{"formula": "Na₃Mn₂BiO₆", "sg": "C2/m, #12", "case": "5 GPa", "xc": "HSE06", "calculated bandgap energy [eV]": 2.32}
{"formula": "In3VO7", "sg": "R3m", "xc": "SCAN", "calculated bandgap energy [eV]": 3.10}
{"formula": "LaHgSbS", "sg": "R-3m", "case": "-3.6% biaxial strain in the (0001) plane", "xc": "vdW-DF-cx", "remark": "doubtful: the gap is so narrow that the bands may be crossed or inverted", "calculated bandgap energy [eV]": 0.10}
{"formula": "Ge₃S₄Te₂", "sg": "C2/m, #12", "xc": "r²SCAN+D3(BJ)", "calculated bandgap energy [eV]": 0.00}
{"formula": "MnCr₂Co₃", "sg": "C2/m, #12", "xc": "HISS", "calculated bandgap energy [eV]": 0.00}
{"formula": "CoNi₂Cu₂", "sg": "Imm2, #44", "xc": "r2SCAN", "calculated bandgap energy [eV]": 0.00}
{"formula": "NbGe", "sg": "Immm", "xc": "PBEsol+DMFT", "calculated bandgap energy [eV]": 0.00}
{"formula": "MnRhCoAl", "sg": "P4₂/mmc, #131", "xc": "PBEsol+DMFT", "calculated bandgap energy [eV]": 0.00}
{"formula": "ZrSnO₄", "sg": "I4₁md, #109", "xc": "r²SCAN50", "calculated bandgap energy [eV]": 7.64}
{"formula": "B1 YN", "case": "(110) plane strained biaxially by +1.6%", "measured": "unstrained YN (Fm-3m): band gap 1.5 eV", "xc": "revM06", "calculated bandgap energy [eV]": 2.70}
{"formula": "Mg₂SeS", "sg": "P4̄m2, #115", "case": "[100] axis strained by -3%, remaining dimensions unchanged", "xc": "DD-r²SCANH", "calculated bandgap energy [eV]": 4.69}
{"formula": "monoclinic WO₃", "sg": "P2₁/c, #14", "measured": "band gap 2.8 eV (approximate)", "xc": "DD-RSH-CAM+SOC", "calculated bandgap energy [eV]": 3.34}
{"formula": "C2Cl2FNS", "sg": "P212121", "case": "+3.6% biaxial strain in the (001) plane", "xc": "rVV10", "calculated bandgap energy [eV]": 3.46}
{"formula": "LuGaO₃", "sg": "Imma, #74", "case": "lattice fixed to that of LaGaO₃", "xc": "HSE03", "calculated bandgap energy [eV]": 4.04}
{"formula": "Pb2SnSiP4", "sg": "I-4", "xc": "SCAN+rVV10", "calculated bandgap energy [eV]": 0.20}
{"formula": "orthorhombic AgCNS", "measured": "AgCNS (C2/c): band gap 3.4 eV (powder, nanostructure, diffuse reflectance)", "xc": "DD-r²SCANH", "calculated bandgap energy [eV]": 4.51}
{"formula": "α-N", "sg": "Pa3̄, #205", "case": "8 GPa", "measured": "N2 (Pa-3): optical gap 8.5 eV (film, 6 K, VUV absorption)", "xc": "rev-vdW-DF2", "calculated bandgap energy [eV]": 5.97}
{"formula": "Ta₃ZnN", "sg": "Cmcm, #63", "case": "4 GPa", "xc": "HISS", "calculated bandgap energy [eV]": 0.00}
{"formula": "MgVH₆", "sg": "R3̄m, #166", "xc": "PBEsol+DMFT", "calculated bandgap energy [eV]": 0.00}
{"formula": "Ag3RuF7", "sg": "Cm", "xc": "LDA", "calculated bandgap energy [eV]": 0.00}
{"formula": "Sb₂O₃", "sg": "P6₃mc, #186", "case": "8 GPa", "measured": "Sb2O3 (phase not stated) at ambient pressure: band gap 4.2 eV", "xc": "HSE06", "calculated bandgap energy [eV]": 1.44}
{"formula": "MnPd2Au", "sg": "Fm-3m", "xc": "r2SCAN", "calculated bandgap energy [eV]": 0.00}
{"formula": "Y₂Sc₂InN₅", "sg": "C2/m, #12", "xc": "AM05", "calculated bandgap energy [eV]": 0.87}
{"formula": "InYTe₂", "sg": "P4/mmm, #123", "xc": "LDA", "calculated bandgap energy [eV]": 0.00}